| Formula | Space group | Case | measured | Theory | Remark | Result |
|---|---|---|---|---|---|---|
| AlAsIn2P2 | P3m1 | -1.5% isotropic strain within the (0001) plane | - | M06 | - | calculated bandgap energy 2.19 eV |
| Pd4ZnCuAl2 | Cmmm | - | - | N12 | - | cell volume per atom 13.8 Å3/atom |
| AgAuIn2 | Pm | - | - | r²SCAN | - | electronic density of states near the Fermi level (within about 0.2 eV) 0.283 states/eV per atom; average vF 11.33 10⁵ m/s; free-carrier plasma energy averaged over all directions 7.523 eV; ρ × λ (directional average) 11.20 10⁻¹⁶ Ω m² |
| BiO8Sb3 | C2 | +2% isotropic strain within the (001) plane | - | r²SCAN | - | lowest zone-center optical phonon frequency (negative if imaginary) 54.74 cm⁻¹; direction-averaged optical dielectric constant 4.909; long-wavelength index of refraction (isotropic average) 2.216 |
| Al5As4Bi3In2 | R3m | ε_[1-100] = +1.6%, uniaxial | - | r²SCAN | - | ⟨ε⊥⟩ -0.398 % |
| BaIrRhSi2 | I-4m2 | - | - | PET-OMat-S (machine-learned potential) | - | bulk modulus K 68 GPa |
| Ni3Pb | Pm-3m | at the lattice parameters of Pt3Pb | - | PET-OMat-S (machine-learned potential) | - | lowest zone-center optical phonon frequency (negative if imaginary) -40.77 cm⁻¹ |
| Mo2NbV | Fm-3m | - | - | PBEsol | without LO-TO splitting | highest Γ-point phonon frequency 277 cm⁻¹ |
| cristobalite-type aluminum orthophosphate | I-4 | - | - | N12-SX | - | calculated smallest direct gap 7.714 eV |
| CdN2Zr | R-3m | - | - | RPA@r2SCAN | - | ΔEf -0.83 eV per atom |
| Be2Li3NaS4 | Cm | under 2 GPa | - | HSE06 | - | calculated smallest direct gap 5.147 eV |
| Ag4Pd4Pt | I4/mmm | - | - | r²SCAN | - | cell volume per atom 15.9 Å3/atom |
| Al3AsInP3 | P3m1 | - | - | GFN1-xTB (tight binding) | - | cell volume per atom 22.7 Å3/atom |
| Cd5HgSSe5 | R3 | - | - | r2SCAN0 | - | calculated bandgap energy 2.28 eV |
| Al4PAs3 | R3m | +1% biaxial strain in the (0001) plane | - | HSE06 | - | calculated bandgap energy 2.09 eV |
| kawazulite (Bi2SeTe2) | - | shear strain of +5.4% between the [11-20] and [1-100] directions | unstrained Bi2SeTe2 (kawazulite, rhombohedral tetradymite-type, R-3m): band gap 0.3 eV (single crystal, 295 K, infrared reflectance with Kramers-Kronig analysis) | HSE06+D3(BJ) | - | calculated bandgap energy 0.22 eV |
| NiS4W | P2/c | - | - | HSE06 | without LO-TO splitting | highest Γ-point phonon frequency 437 cm⁻¹ |
| Ag2Al2La | I4/mmm | under 3 GPa | - | AM05 | - | electronic density of states near the Fermi level (within about 0.2 eV) 0.625 states/eV per atom |
| CoRu7 | Fm-3m | - | - | PBEsol | - | lowest zone-center optical phonon frequency (negative if imaginary) 114.7 cm⁻¹ |
| Cd2SnSiAs4 | I-4 | - | - | r2SCAN+SOC | doubtful: it includes the strain energy of another functional's geometry | ΔEf -0.20 eV per atom |
| HfS2SnTe2 | P3m1 | ε_[11-20] = +2%, uniaxial | - | HSE06+D3(BJ) | - | cell volume per atom 25.8 Å3/atom |
| Ag3Te4V | P-43m | +2% biaxial strain parallel to (110), zero out-of-plane strain | - | PET-OMat-S (machine-learned potential) | - | lowest zone-center optical phonon frequency (negative if imaginary) 34.85 cm⁻¹ |
| Cd5Cu | Pmmm | - | - | SG4 | - | calculated bandgap energy 0.00 eV |
| C2Sc3 | P-3m1 | under 15 GPa | - | MS1 | - | cell volume per atom 13.6 Å3/atom |
| B2CoNi | Amm2 | under 12 GPa | - | PBEsol | - | calculated bandgap energy 0.00 eV |
| N4NbZr3 | Pm-3m | - | - | PBEsol | - | cell volume per atom 11.5 Å3/atom |
| 2H-niobium disulphide | P63/mmc | ε_[11-20] = +3%, uniaxial | - | rVV10 | - | electronic density of states near the Fermi level (within about 0.2 eV) 0.984 states/eV per atom; elastic strain energy 7.515 meV/atom; tension-positive uniaxial stress 3.937 GPa |
| tin sesquisulfide (Sn2S3) | P-3m1 | at the lattice parameters of Sn2Se3 | - | rVV10 | - | average distance from each atom to its closest neighbor 2.749 Å; average distance from the S site to its first coordination shell 2.818 Å |
| kesterite Ag2S4SiZn | - | ε_[110] = -0.8%, uniaxial | - | HISS | - | lowest zone-center optical phonon frequency (negative if imaginary) 41.27 cm⁻¹ |
| pyrite-type GeN2 | - | - | a = 4.67 Å | PBEsol | - | lattice parameter along the a axis 4.687 Å; ρ_calc 6.493 g cm⁻³; average distance from each atom to its closest neighbor 1.630 Å; average distance between each N atom and its closest neighbour 1.436 Å |
| ZrTi2Ni3Si3 | P3m1 | +3% biaxial strain in the (0001) plane | - | HSE06 | - | calculated smallest direct gap 1.410 eV |
| Cd7Sn3 | C2/m | - | - | PET-OMat-S (machine-learned potential) | - | cell volume per atom 24.7 Å3/atom |